Simulation summary

formula, space group, system, functional, result, lab value
hexagonal Ge2Sb2Te5, -, -, r2SCAN+D4, "density-of-states mass of the electrons 0.89 mₑ; electrons' least distance to the next band, among the states near their edge 0.00 eV; electron mass in the lightest direction 0.13 mₑ; electron mass in the heaviest direction 0.53 mₑ; electrons' distance to the next band at their edge 0.37 eV; density-of-states mass of the holes 0.14 mₑ", -
LuGe3, Cmcm, -, LDA, net magnetic moment 0.00 μB per atom, -
MgFe2Co2Si3, P-4m2, -, r2SCAN, largest atomic moment 0.83 μB; magnetisation 0.00 T; size of the spin polarisation at Fermi level 0.0 %; lead of parallel spins over the best other order -33.6 meV per magnetic atom, -
LiSH, Cc, -, r2SCAN, density 1.41 g/cm³; energy above competing phases -30 meV/atom; cohesive energy 3.16 eV/atom, LiSH (P42/mmc): density 1.38 g/cm³
Bi2HgSe2Cl4, Pnnm, -, PBEsol, density 6.29 g/cm³, -
KLi2ZrP2, P-3m1, -, r2SCAN+rVV10, net magnetic moment 0.00 μB per atom, -
CsAuTe, Pmma, "temperature: 600, doping: 20", a relaxation time of 10 fs in r2SCAN with spin-orbit coupling, peak power factor with electrons at 600 K for 10 fs 9.2 μW/(cm K²); peak power factor with holes at 600 K for 10 fs 12.3 μW/(cm K²), -
corundum (Al2O3), -, -, "r2SCAN with independent particles and HSE06's gap, at 589 nm", refractive index at 589 nm 1.72, "refractive index 1.76 (sapphire, visible)"
K2MoO3Se, C2/m, -, r2SCAN+rVV10, theoretical band gap 2.72 eV, -
AlGe2Se, P-3m1, -, optB86b-vdW, net magnetic moment 0.00 μB per atom, -
CuAu I, -, -, r2SCAN, density 14.82 g/cm³; energy above competing phases -5 meV/atom; states at Fermi level 0.29 per eV per atom, "CuAu (tetra-auricupride, P4/mmm): density 15.03 g/cm³"
PbSb2O6-type CaSb2O6, P-31m, -, r2SCAN+rVV10, volume 13.2 Å³ per atom, "volume 13.27 Å³/atom (294 K, diffraction)"
Sc6Rh30Ge19, P-6, no spin, r2SCAN, volume 15.3 Å³ per atom, -
InGa5B2O12, Pmn21, -, r2SCAN, volume 9.6 Å³ per atom, -
Hg3Cd3Sb2Br6, P-3m1, -, r2SCAN+rVV10, formation energy -0.63 eV per atom, -
MgBe2P2, P-3m1, -, LAK, formation energy -0.52 eV per atom, -